DFT results

1. Sr2Pd4SnGe3 in P-4m2, #115: DFT-PBEsol density of states within about 0.4 eV of the Fermi level 0.498 states/eV per atom
2. Cs2RbFeF6 in Fm-3m, #225, neutral interstitial lithium, 30 atoms per supercell: DFT-PBEsol net spin moment of the cell 14 μB, largest spin moment on one atom 3.916 μB
3. Cd6SSe4Te in Cm, neutral S-on-Se antisite (site 1 of 4), 36-atom cell: DFT (r2SCAN) mean outward shift of the defect site's first shell of neighbours -0.086 Å, largest shift of a host atom 0.095 Å
4. NbWV2S8 in Pmm2, #25, neutral niobium self-interstitial, 24-atom supercell, referenced to the pure elements: r²SCAN+D3(BJ) (remark: doubtful: it includes the strain energy of another functional's geometry) formation energy -1.84 eV
5. NaFeH3 in P63/mmc, Li substituting for Fe, 1 in 6: MS-B86bl density of states within about 0.4 eV of the Fermi level 0.218 states/eV per atom, spin polarisation near the Fermi level -99.80 %, net spin moment of the cell 9 μB, largest spin moment on one atom 3.278 μB
6. Sn3Ge3Si2 in Pmm2, Mn substituting for Si (next to 2 Ge and 2 Sn), 1 in 8: hybrid DFT (HSE06) (remark: doubtful: it includes the strain energy of another functional's geometry) substitution energy 1.09 eV
7. SrEuAg2Cu2Ge4 in C222, #21: PBEsol+U+SOC density of states within about 0.4 eV of the Fermi level 0.367 states/eV per atom, largest spin moment on one atom 6.669 μB, largest orbital moment on one atom, in size 0.065 μB
8. BaNi2Si, (100) surface slab, thickness ≈ 10 Å, Ca substituted for the outermost Ba: HISS+SOC work function 3.59 eV
9. Ga2Al2PSb2As in Pmm2, #25: DFT-PBEsol bulk modulus 63 GPa
10. ZrCo4P2 in P4_2/mnm, #136: DFT (r2SCAN) (remark: doubtful) shear modulus (Hill average) 94.75 GPa, Young's modulus (Hill average) 240.3 GPa, elastic constant C11 314.9 GPa, elastic constant C12 156.8 GPa, elastic constant C13 109.7 GPa, elastic constant C33 216.6 GPa
11. InGeS3 in P-31m: SevenNet-l3i5+D3(BJ) (machine-learned potential) shear modulus (Hill average) 16.58 GPa, Young's modulus (Hill average) 42.90 GPa, elastic constant C11 91.10 GPa, elastic constant C12 34.45 GPa, elastic constant C13 13.31 GPa, elastic constant C33 40.69 GPa
12. Mg4Ti2SiGeN8 in Pm: DFT-PBEsol volume 11.8 Å³/atom
13. Co2Ni2InSb (11-20) surface in P-6m2, #187, 8.5 Å thick film: hybrid DFT (HSE06) (remark: not the ground state) magnetic moment 0.74 μB/atom
14. InAl2NAs2 in Cm, O substituting for N, 1 in 6: r²SCAN+rVV10 density of states within about 0.4 eV of the Fermi level 0.102 states/eV per atom
15. TiIr2 in Fd-3m, #227: vdW-DF2 calculated band gap 0.00 eV
16. LaScO3 in P-6m2, (11-20) surface, 14.8 Å film: DFT (LDA) calculated band gap 0.76 eV [measured: bulk LaScO3 (Pnma): band gap 6.0 eV (onset of optical conductivity)]
17. RuIr3Si2 in Pmc2_1, #26: PET-MAD-S 1.6 (machine-learned potential) bulk modulus 253 GPa
18. B1 PbS: r²SCAN+rVV10 calculated band gap 0.60 eV [measured: band gap 0.41 eV (direct)]
19. Ta2AlO6 (100) surface in P4_2/mnm, #136, 4.6 Å thick film: DFT (r2SCAN) work function 3.89 eV
20. Sr2PdSn3 in Fmmm, #69: HSE12 density of states within about 0.4 eV of the Fermi level 0.351 states/eV per atom
21. MoPt4 in C2/m, #12, zinc incorporated on the platinum sublattice, substituted fraction x = 1/24: OFR2 density of states within about 0.4 eV of the Fermi level 0.786 states/eV per atom
22. CrAlF6 in R-3: DFT-PBEsol formation energy -3.07 eV/atom
23. Sc5IrIn4 (110) surface in P4/mmm, #123, 4.5 Å thick film: DFT (r2SCAN) largest spin moment on one atom 0.000 μB
24. Ba2AgCu in P2_1/m, #11: hybrid DFT (HSE06) density of states within about 0.2 eV of the Fermi level 0.645 states/eV per atom